Task: estimate the DFT-PBEsol result for 4H-SiC [P63mc, no. 186] (biaxial ε∥ = +4.5%, (0001) plane).
Answer: V/N 11.2 A^3/atom
In experiments on unstrained SiC (R3m), the volume is 10.33 Å³/atom (diffraction).

Task: estimate the DFT-PBEsol result for SnGe [Imm2, no. 44] (biaxial ε∥ = +1.2%, (100) plane).
Answer: V/N 29.0 A^3/atom

Q: What does DFT-PBE give for Ni2PdPtSi4 [Pm, no. 6] (biaxial ε∥ = +2%, (001) plane)?
A: The V/N is 14.1 A^3/atom.

Task: estimate the EAM (force field) result for Cu2AgCo2 [C2/m, no. 12] (-1% uniaxial strain parallel to [001]).
Answer: V/N 12.9 A^3/atom

Q: What does DFT-PBEsol give for NiMnVTi [P4mm, no. 99]?
A: The V/N is 12.2 A^3/atom.

Task: estimate the DFT-PBE result for GeSiO4 [P63, no. 173] (at 6 GPa).
Answer: V/N 15.1 A^3/atom

Task: estimate the MACE-MPA-0 (machine-learned potential) result for O3-CoNaO2 (at 10 GPa).
Answer: V/N 9.2 A^3/atom

Task: estimate the PET-OMAD-S (machine-learned potential) result for AlGa5P6 [C222, no. 21] (biaxial ε∥ = +1.2%, (001) plane).
Answer: V/N 20.4 A^3/atom

Q: What does DFT-PBE give for HgMg3O4 [Cmmm, no. 65]?
A: The V/N is 11.1 A^3/atom.

Q: What does DFT-PBE give for In2AsSb [P-4m2, no. 115]?
A: The V/N is 33.0 A^3/atom.

Q: What does DFT-r2SCAN give for R8 Si [R-3] (+1% biaxial strain in the (0001) plane)?
A: The V/N is 18.5 A^3/atom.
In experiments on unstrained Si (Fd-3m), the volume is 20.02 Å³/atom (diffraction).

Q: What does PET-MAD-S 1.6 (machine-learned potential) give for Al3GaN4 [P-43m, no. 215]?
A: The V/N is 10.7 A^3/atom.